Calculated properties

According to PBEsol, Fe4Co3Pd [Im-3m, No. 229] has a magnetic moment of 2.09 μB/atom. At the PBE level, Co3Cu4Pt [P3m1, No. 156] shows a magnetic moment of 0.60 μB/atom. According to PBE, L10 FePd [P4/mmm] has a magnetic moment of 1.65 μB/atom. Experimentally, FePd (disordered fcc, Fm-3m) has a saturation moment per atom of 1.5 μB (298 K, atomically disordered). At the WC level, Ni3Au [Pm-3m, No. 221] shows a magnetic moment of 0.41 μB/atom. As measured, Ni0.75Au0.25 (alloy, Fm-3m) has a saturation moment per atom of 0.32 μB (quenched solid solution, from saturation magnetisation extrapolated to 0 K). According to WC, Fe2CoPd5 [P4/mmm, No. 123] (ε_biax = +1.5% in the (100) plane) has a magnetic moment of 1.22 μB/atom. According to AM05, FePO3 [R3m] has a magnetic moment of 0.00 μB/atom. According to PBEsol, Ti3Sn [Fm-3m] has a magnetic moment of 0.38 μB/atom. According to PBE, AgCrSe2 [R3m, No. 160] (ε_biax = +3% in the (11-20) plane) has a magnetic moment of 0.75 μB/atom. Experiment gives unstrained AgCrSe2 (hexagonal delafossite-type, polar R3m) a saturation moment per atom of 0.7 μB (single crystal, in a saturating field, pulsed-field magnetization). At the PBEsol level, BeCo3O4 [P3m1, No. 156] (lattice parameters set to BeMg3O4 values) shows a magnetic moment of 1.08 μB/atom. At the LDA level, Cr3NiO6 [R3, No. 146] (lattice parameters set to Ti3NiO6 values) (remark: doubtful) shows a magnetic moment of 0.86 μB/atom. According to HSE06, ZnFeO2 [P4/mmm, No. 123] has a magnetic moment of 1.00 μB/atom. At the PBE level, IrCo [P6_3/mmc, No. 194] (ε_biax = +3.6% in the (0001) plane) (remark: not the ground state) shows a magnetic moment of 0.97 μB/atom. At the LDA level, rock-salt CeSb ((001) biaxial strain, ε_∥ = +2%, ε_⊥ = 0) shows a magnetic moment of 0.51 μB/atom. When unstrained CeSb (field-aligned paramagnetic phase above the 1/3 plateau, Fm-3m) is measured, the saturation moment per atom is 1 μB (single crystal, SQUID magnetometry). At the PBE level, V2TaNbO8 [Immm, No. 71] (uniaxially strained by +0.8% along [001]) shows a magnetic moment of 0.33 μB/atom. At the r2SCAN level, Na2CoMnF7 [Imma, No. 74] shows a magnetic moment of 0.64 μB/atom. According to PBE, Mn2GaAlSn2 [P4mm] (spins alternating (100) planes) has a magnetic moment of 0.00 μB/atom. At the PBEsol level, AuMn2FeO4 [Pmmm, No. 47] shows a magnetic moment of 1.35 μB/atom. According to PBE+U, V2NiO3F3 [Pc, No. 7] has a magnetic moment of 0.56 μB/atom. According to RPBE, ZrVSe4 [Pc] (-3.6% biaxial strain in the (001) plane) has a magnetic moment of 0.18 μB/atom. At the SCAN level, CrN [I4/mmm, No. 139] shows a magnetic moment of 0.00 μB/atom. At the PBE+U level, Cu2FeO3 [Pc, No. 7] shows a magnetic moment of 0.08 μB/atom. At the PBEsol level, NiW3 [Fm-3m, No. 225] (lattice parameters set to TaW3 values) shows a magnetic moment of 0.00 μB/atom. According to PBEsol, MgCd2MnS4 [Pm, No. 6] (under +5.4% shear between [100] and [001]) has a magnetic moment of 0.62 μB/atom. According to WC, MnCoPd2 [Pmmm] has a magnetic moment of 1.58 μB/atom.